Bi2ScSbTe6, ultrathin sheet by HSE06 => calculated band gap 1.33 eV
Ir3AgCu4Al8 (space group Cm), -0.5% biaxial strain parallel to (100) by PET-OMAD-S (machine-learned potential) => energy relative to the unstrained cell 0.581 meV/atom, mean in-plane stress, positive in tension -1.257 GPa
NbW3 (space group Ama2) by r2SCAN+rVV10 => density of states within about 0.2 eV of the Fermi level 0.623 states/eV per atom
Ba2ZrTiO6 (space group Pmm2), (001) biaxial strain, ε_∥ = -2.25%, ε_⊥ = 0 by PBE => mean electron mass 0.73 electron masses
InGaNSb (space group R3m) by SCAN => volume 21.6 Å³ per atom
Li6BiAs (space group P4/mmm) by r2SCAN => mean electron mass 0.34 electron masses
Pt6Li6Zn2SnGe (space group Fmm2) by PET-OMat-S (machine-learned potential) => energy of formation -0.50 eV per atom
CdI2-type platinum diselenide, at 2 gigapascals by PBE+D3(BJ) => density of states within about 0.2 eV of the Fermi level 0.238 states/eV per atom, mean Fermi velocity 4.930 10⁵ m/s, Drude plasma energy (mean over directions) 3.138 eV, Drude plasma energy (in the basal plane) 3.326 eV, Drude plasma energy (along c) 2.724 eV, resistivity times mean free path, ρλ (mean over directions) 27.51 10⁻¹⁶ Ω m² [measured: PtSe2 (P-3m1): plasma energy 1.09 eV (in the basal plane, at 10 K, from infrared reflectivity, on a single crystal); PtSe2 (P-3m1) at ambient pressure: plasma energy 1.09 eV (in the basal plane, 10 K, Drude-Lorentz fit to infrared conductivity)]
K2PbSnBr6 (space group P4/mmm), at 2 gigapascals by PBE+D3 => calculated smallest direct gap 0.503 eV
trigonal Te (space group P3121), +2% biaxial strain in the (0001) plane by r2SCAN+D4 (remark: without LO-TO splitting) => top optical phonon 142 cm⁻¹ [measured: unstrained Te (P3221): highest zone-centre phonon 141 cm⁻¹ (Raman at room temperature)]
Ta2W2Mo (space group Fmm2), -2.4% uniaxial strain along [001], other dimensions held by PBE => calculated band gap 0.00 eV
InGaN2 (space group Cm), +1.5% uniaxial strain along [010], other dimensions held by PET-OMat-S (machine-learned potential) => energy relative to the unstrained cell 2.319 meV/atom, uniaxial stress, positive in tension 3.525 GPa
BaSrV2O6 (space group P-6m2), spins alternating (0001) planes by PBEsol (remark: doubtful: the cell may not be fully relaxed) => density of states within about 0.2 eV of the Fermi level 0.450 states/eV per atom, energy relative to the ferromagnetic start -2.48 meV per V atom
MnPdPtNi9 (space group P4mm) by MACE-MPA-0 (machine-learned potential) => bulk modulus 195 GPa
La3ScO6 (space group Cm) by PBE (remark: doubtful: it includes the strain energy of another functional's geometry) => energy of formation -3.46 eV per atom
Cd2SeTe (space group R3m) by PBE+D3(BJ) => volume 32.0 Å³ per atom
TiNbAlC (space group P-6m2), P-6m2-ordered, unlike-pair fraction 0% by PET-MAD-S 1.6 (machine-learned potential) => volume 14.2 Å³ per atom
Sc5AlN6 (space group C2/m), -1% biaxial strain parallel to (001) by PBEsol => energy relative to the unstrained cell 3.354 meV/atom, mean in-plane stress, positive in tension -4.891 GPa
AuAgAl (space group R3m), in the AuAgIn lattice by TPSS (remark: doubtful) => mean Fermi velocity 9.221 10⁵ m/s
GaS (gallium(II) sulfide), ultrathin sheet, +3% in-plane biaxial strain by PBEsol => mean electron mass 0.19 electron masses
monoclinic WO3 (space group P21/c), -1% biaxial strain in the (001) plane by PBEsol => longest distance from O to its first shell of neighbours 2.011 Å, strain normal to the (001) plane 0.557 %
BeSeO4 (space group I-4), on the lattice of BeSO4 by r2SCAN => mean distance to the nearest neighbour 1.614 Å, mean distance from the Se site to its 4 nearest neighbours 1.638 Å
Pd4Al3Si (space group R3) by PBE => volume 14.6 Å³ per atom
LiIn (space group Pm-3m) by LDA => energy of formation -0.35 eV per atom
InGaAlN3 (space group P3m1), uniaxial [0001] strain of +1.2% by PBEsol => lattice constant a 3.250 Å, lattice constant c 8.179 Å, density 5.627 g/cm³, mean distance to the nearest neighbour 1.958 Å, shortest distance from Ga to its first shell of neighbours 1.964 Å, longest distance from Ga to its first shell of neighbours 1.987 Å
W3MoSe8 (space group Pmm2), uniaxial [010] strain of +1.2% by GFN1-xTB (tight binding) => volume 19.3 Å³ per atom
LiScF4 (lithium scandium tetrafluoride) (space group R-3m) by LDA (remark: doubtful) => hole mass (harmonic mean over directions) 2.481 m_e
Hg3S2Te (space group P3m1) by WC => calculated band gap 0.00 eV
Re2S2SeTe (space group P3m1) by SevenNet-l3i5 (machine-learned potential) (remark: doubtful: it includes the strain energy of another functional's geometry) => energy of formation -0.12 eV per atom
Na3Li2Cl5 (space group C2/m) by PBE (remark: without LO-TO splitting) => top optical phonon 268 cm⁻¹
Ta3W2Pt5 (space group P4/mmm), -1.5% biaxial strain parallel to (001) by PBE => density of states within about 0.2 eV of the Fermi level 0.688 states/eV per atom, energy relative to the unstrained cell 10.41 meV/atom, mean in-plane stress, positive in tension -7.130 GPa
In3AlP2As2 (space group Cm), +3% biaxial strain parallel to (100) by CHGNet 0.3.0 (machine-learned potential) => energy relative to the unstrained cell 6.476 meV/atom, mean in-plane stress, positive in tension 1.411 GPa